Simulation summary

- TiNbSi4 (F222), -1.5% isotropic strain within the (001) plane: PET-OMat-S (machine-learned potential) volume per atom 14.1 Å^3/atom
- hcp Mn (P63/mmc): MEAM (force field) ΔE vs. FCC -7.62 meV per atom
- Mg3Zn5S4Se4 (Pm), +0.75% uniaxial strain along [010]: HSE06@PBE calculated energy band gap 2.95 eV
- AuLi3 (Pm-3m): WC volume per atom 15.3 Å^3/atom; vs experiment: AuLi3 (Fm-3m): volume = 15.64 Å³/atom (diffraction)
- Pb4C3Ge (P-43m), uniaxially strained by -0.75% along [110]: DFT-PBE volume per atom 22.2 Å^3/atom
- RuPtGeSi (P2_1), -2.25% biaxial strain parallel to (010), zero out-of-plane strain: MACE-MPA-0+D3(BJ) (machine-learned potential) strain energy 25.14 meV per atom, direction-averaged in-plane stress σip (positive for tension) -14.24 GPa
- Zr2TaNb2N5 (Imm2), uniaxially strained by +2% along [100]: DFT-r2SCAN volume per atom 11.3 Å^3/atom
- K3ErI6 (Fm-3m): PET-OMat-S (machine-learned potential) (remark: without LO-TO splitting) highest-frequency Γ mode without LO–TO splitting 137 1/cm
- ordered Sn0.25Ge0.5Si0.25O2 (Pmm2): DFT-r2SCAN volume per atom 9.7 Å^3/atom
- Ba2FeTaO6 (barium iron tantalate) (P4/mmm): DFT (LDA) formation energy from the elements -2.91 eV atom⁻¹
- NaAlSi (P4/nmm): PET-OMat-S (machine-learned potential) lowest zone-centre optic mode frequency (negative when imaginary) 115.1 1/cm
- SnGeO4 (Pmn21), +1% uniaxial strain along [100]: mBJ electron effective mass m* 0.26 mₑ
- Ge2Bi2Te5 (Cm), +3% biaxial strain in the (010) plane: optB88-vdW volume per atom 36.7 Å^3/atom
- SrPbHf2O6 (Amm2): DFT-PBEsol volume per atom 13.8 Å^3/atom
- BaAl2SnO6 (I-42m): HSE06@PBE calculated Eg (direct) 2.353 eV
- ordered Co2In0.5Ga0.5 (P-6m2): MACE-MPA-0 (machine-learned potential) C44 20.15 GPa
- Nb2S5 (P2/m): DFT (LDA) calculated energy band gap 0.00 eV
- Ba3HfTi2O9 (Cmmm): DFT-PBEsol (remark: without LO-TO splitting) highest-frequency Γ mode without LO–TO splitting 755 1/cm
- TiVO3 (R3c), at the lattice parameters of CrVO3: DFT-PBEsol net spin moment 0.26 μB/atom
- TaSiC2 (P3m1), -1.2% isotropic strain within the (0001) plane: DFT-PBEsol DOS within ~0.4 eV of EF 0.297 states/eV per atom, strain energy 5.026 meV per atom, direction-averaged in-plane stress σip (positive for tension) -5.452 GPa
- CoNi2Cu2 (I4/mmm): vdW-DF-C09 (remark: doubtful: it includes the strain energy of another functional's geometry) formation energy from the elements 0.10 eV atom⁻¹
- ordered Ge0.25Si0.75O2 (C2), +0.5% isotropic strain within the (001) plane: MACE-MPA-0 (machine-learned potential) volume per atom 15.9 Å^3/atom
- WO3 (tungsten(VI) oxide) (Cmcm), +1.5% [001]/[100] shear strain: DFT-PBE average nearest-neighbor distance ⟨dNN⟩ 1.823 Å, distance from oxygen to the closest atom in its first coordination shell 1.794 Å, longest O–X distance (X = first-shell neighbor) 1.911 Å
- CsVBr3 (P6_3/mmc), +1.5% isotropic strain within the (10-10) plane: DFT-r2SCAN (remark: not the ground state) lowest zone-centre optic mode frequency (negative when imaginary) 27.83 1/cm
- HfMoCN (P3m1), -3.6% biaxial strain parallel to (0001), zero out-of-plane strain: optB86b-vdW DOS within ~0.2 eV of EF 0.773 states/eV per atom, avg. Fermi velocity vF 2.977 10⁵ m/s
- ZrSiO4 (zirconium silicate) (F-43m), -1% isotropic strain within the (110) plane: DFT-PBEsol (remark: without LO-TO splitting) highest-frequency Γ mode without LO–TO splitting 1056 1/cm; vs experiment: unstrained ZrSiO4 (zircon, tetragonal, I41/amd): highest zone-centre phonon = 1008 cm⁻¹ (Raman spectroscopy)
- Pt3Al7 (Im-3m): DFT (LDA) formation energy from the elements -0.80 eV atom⁻¹
- ordered Mg0.6Zn0.4O (R-3m): DFT-HSE06 calculated Eg (direct) 3.995 eV
- Sc2CN (P4/mmm): PET-MAD-S 1.6 (machine-learned potential) C44 135.8 GPa, Hill-averaged Poisson ratio 0.212, longitudinal wave velocity of the polycrystalline aggregate 9.067 km s⁻¹, aggregate shear-wave velocity VS 5.481 km s⁻¹, Debye temperature derived from elastic moduli 788.4 K
- NbWSe3Te (P3m1), -1.5% isotropic strain within the (0001) plane: PBE+D3(BJ) DOS within ~0.2 eV of EF 0.798 states/eV per atom, strain energy 6.230 meV per atom, direction-averaged in-plane stress σip (positive for tension) -2.522 GPa
- WS2 (tungsten disulfide), two-dimensional structure, -1% equibiaxial in-plane strain: GFN1-xTB (tight binding) strain energy 2.647 meV per atom, mean normal membrane stress (tension positive) -1.456 N/m
- ordered In0.75Ga0.25Se (P3m1), uniaxially strained by +1% along [1-100]: PBE0@PBE calculated energy band gap 1.54 eV